Computed values

## GeInSc in F-43m, cubic, using the ScAuGe cell parameters
DFT (r2SCAN) results
density of states within about 0.2 eV of the Fermi level: 0.703 states/eV per atom
mean Fermi velocity: 5.055 10⁵ m/s

## ScSb3Se2Te4, sheet, +4.8% uniaxial strain in its plane, at right angles to a shortest lattice vector, other dimensions held
DFT-PBEsol results
remark: doubtful
electron affinity: 4.35 eV

## AgLiSb2Sn in P-4m2, tetragonal
WC results
volume: 27.6 Å³/atom

## Br2ClTl3 in P-6m2, hexagonal
PET-MAD-S 1.6 (machine-learned potential) results
shear modulus (Hill average): 7.01 GPa
Young's modulus (Hill average): 18.72 GPa
elastic constant C11: 23.09 GPa
elastic constant C12: 14.76 GPa
elastic constant C13: 15.73 GPa
elastic constant C33: 34.26 GPa

## MoS2Se2W in Pm, monoclinic
DFT (r2SCAN) results
calculated band gap: 0.88 eV
measured: MoS2Se2W (alloy, P63/mmc): optical gap 1.74 eV (nanostructure, UV-Vis absorbance)

## AlGaIn2Se6 in R3, rhombohedral
DFT (r2SCAN) results
remark: doubtful
density of states within about 0.2 eV of the Fermi level: 0.011 states/eV per atom

## ordered Ge0.5Si0.5O2 in Cmmm, orthorhombic, at 1.5 gigapascals
DFT-PBEsol results
lattice constant a: 6.049 Å
lattice constant b: 6.114 Å
lattice constant c: 2.782 Å
density: 5.317 g/cm³
mean distance to the nearest neighbour: 1.806 Å
shortest distance from Si to its first shell of neighbours: 1.794 Å

## HfS2TaTe2, sheet, strained +0.5% along both in-plane axes
r2SCAN+rVV10 results
density of states within about 0.2 eV of the Fermi level: 0.465 states/eV per atom
energy relative to the unstrained cell: 0.333 meV/atom
mean in-plane stress, positive in tension: 0.419 N/m

## FeNiPdPt in P4/mmm, tetragonal, under biaxial strain of -1.2% in the (001) plane
DFT-PBEsol results
net magnetic moment: 1.13 μB/atom

## AlMoTaTi in F-43m, cubic
PET-OMat-S (machine-learned potential) results
lowest optical phonon at the zone centre (negative if imaginary): 143.5 cm⁻¹

## CuSn2Zr in P4/nmm, tetragonal
PET-OMat-S (machine-learned potential) results
volume: 20.4 Å³/atom

## BSi2N in Pmm2
DFT-PBE results
formation energy: 0.05 eV/atom

## Co2Fe5Pd3 in P4/mmm, tetragonal
DFT-PBE results
volume: 13.0 Å³/atom

## VZn3 in Pm-3m, cubic
DFT-PBEsol results
density of states within about 0.2 eV of the Fermi level: 0.472 states/eV per atom
mean Fermi velocity: 3.742 10⁵ m/s
shear modulus (Hill average): 75.04 GPa
Young's modulus (Hill average): 189.9 GPa
elastic constant C11: 201.1 GPa
elastic constant C12: 101.6 GPa

## N3TiVZr in P3m1, trigonal, under biaxial strain of -2% in the (11-20) plane
DFT-PBEsol results
calculated band gap: 0.00 eV

## CoFeMnSn in F-43m, cubic
DFT (r2SCAN) results
net magnetic moment: 1.51 μB/atom
measured: saturation moment per atom 1.025 μB (5 K, SQUID-VSM magnetometry)

## PdSi in Pm-3m, cubic
DFT (r2SCAN) results
volume: 14.0 Å³/atom
measured: PdSi (Pnma): volume 14.65 Å³/atom (diffraction)

## B2 AlNi in Pm-3m, cubic, +1% axial strain in the [110] direction
WC results
density of states within about 0.2 eV of the Fermi level: 0.425 states/eV per atom
mean Fermi velocity: 6.924 10⁵ m/s

## Bi12EuOs4 in Im-3, cubic
PBE+U results
largest spin moment on one atom: 6.760 μB

## N4Sn3 in I-43d, cubic, at 20 gigapascals
mBJ results
calculated band gap: 2.08 eV
measured: N4Sn3 (Fd-3m) at ambient pressure: band gap 1.6 eV (powder, soft X-ray absorption and emission spectroscopy)

## Co3Fe2Ni3 in P-4m2, tetragonal
DFT (r2SCAN) results
net magnetic moment: 1.64 μB/atom

## simple cubic Bi in Pm-3m
DFT (r2SCAN) results
density of states within about 0.2 eV of the Fermi level: 0.537 states/eV per atom

## O2Si in Ima2, orthorhombic
DFT-PBEsol results
volume: 18.1 Å³/atom
measured: O2Si (P3221): volume 12.54 Å³/atom (diffraction)

## NiPt in Pm-3m
DFT-PBEsol results
remark: doubtful: it includes the strain energy of another functional's geometry
formation energy: 0.01 eV/atom
measured: NiPt (P4/mmm): formation enthalpy -19 kJ/mol (298 K, calorimetry)

## cubic Br3CsPb in Pm-3m, cubic, +3.6% [110]/[001] shear strain
PBE+D3 results
energy relative to the unstrained cell: 1.139 meV/atom
shear stress: 0.243 GPa

## ordered W0.25Mo0.75 in P-1, triclinic
PET-OMat-S (machine-learned potential) results
bulk modulus: 259 GPa

## FeSi in Pm-3m, cubic
vdW-DF results
volume: 11.0 Å³/atom

## GdTiO3 in Pm-3m
DFT-PBEsol results
net magnetic moment: 1.31 μB/atom
measured: GdTiO3 (Pnma): saturation moment per atom 1.2 μB (single crystal, magnetometry)

## Hg4S3Se in C2/m, on the lattice of Pb4S3Se
DFT (r2SCAN) results
mean distance to the nearest neighbour: 2.702 Å
mean distance from the Hg site to its 6 nearest neighbours: 3.029 Å

## Br5IPbRb2Sn in Pmmm, orthorhombic
DFT-PBEsol results
mean electron effective mass: 0.13 m_e

## W3GeSi5 in Fmm2, at 16 GPa
DFT (r2SCAN) results
remark: doubtful: the average over energy may be far from the value at the Fermi level itself, and can even change the other way
density of states within about 0.2 eV of the Fermi level: 0.067 states/eV per atom

## Ga6N5P in Cm, monoclinic
hybrid DFT (HSE06) results
calculated band gap: 0.55 eV